AgAlS₂ in P3m1, trigonal, under +4.5% shear between [1-100] and [0001] by PBEsol (remark: doubtful) -> effective mass of electrons 0.38 m₀
VMoNi₈ in P4/m, tetragonal, uniaxial strain ε = +1.6% along [100] by TM -> electronic density of states near the Fermi level (within about 0.2 eV) 1.161 states/eV per atom
TlCoF₆ in R-3, rhombohedral by r2SCAN -> spin polarization P close to the Fermi level -100 %, highest spin magnetic moment among all atomic sites 3.220 μB
Ag₂CdSiS₂Se₂ in C2, monoclinic by HSE06 -> V/N 24.1 A^3/atom
NiPd₂CuSn₄ in C2/m, monoclinic, uniaxial strain ε = -2.4% along [001] by HSE06 -> electronic density of states near the Fermi level (within about 0.2 eV) 0.296 states/eV per atom, ΔE vs. the undeformed cell 2.075 meV/atom, axial stress under uniaxial loading (tensile positive) -1.191 GPa
BaRuPtO6 in P-31m by PBEsol+DMFT -> calculated energy band gap 0.00 eV
18R-SnSe₂, pressure: 2 GPa by rev-vdW-DF2 -> V/N 24.7 A^3/atom [measured: SnSe2 (P-3m1) at ambient pressure: volume 25.64 Å³/atom (diffraction)]
Sr₂NiCu in P6₃/mmc, hexagonal by r2SCAN -> single-crystal elastic constant C33 37.31 GPa, single-crystal elastic constant C44 4.64 GPa, VRH Poisson's ratio 0.317, longitudinal sound speed in the polycrystalline material 3.143 km s⁻¹, S-wave velocity of the polycrystalline material 1.627 km s⁻¹, Debye temperature ΘD from the average sound velocity 174.6 K
WAu₂Ni₂ in C2/m, monoclinic, using the WPt₂Ni₂ cell parameters by PBEsol -> electronic density of states near the Fermi level (within about 0.2 eV) 0.609 states/eV per atom
Ni₆ZnSn in P-6m2, hexagonal by optB88-vdW -> electronic density of states near the Fermi level (within about 0.2 eV) 1.110 states/eV per atom, spin polarization P close to the Fermi level -37.34 %, highest spin magnetic moment among all atomic sites 0.174 μB
CrCo2Ge in P4/mmm by r2SCAN -> total magnetic moment per atom 1.00 μB/atom
Sc₄As₃S in Cmmm, orthorhombic, using the Sc₄P₃S cell parameters by BEEF-vdW -> electronic density of states near the Fermi level (within about 0.2 eV) 0.232 states/eV per atom
SnIn₄Se₇ in P-3m1, trigonal by rev-vdW-DF2 -> ΔHf -0.48 eV per atom
MgTi₂Pt₉ in P4/mmm, tetragonal by EAM (force field) (remark: without LO-TO splitting) -> highest-frequency Γ mode without LO–TO splitting 364 cm^-1
V₂MoO₈ in Cmm2, orthorhombic by PBEsol -> hole effective mass (harmonic mean over directions) 1.880 m₀, median photon energy hν for optical transitions 4.269 eV
AgMnTiSe₄ in Imma, orthorhombic by HISS -> highest spin magnetic moment among all atomic sites 4.185 μB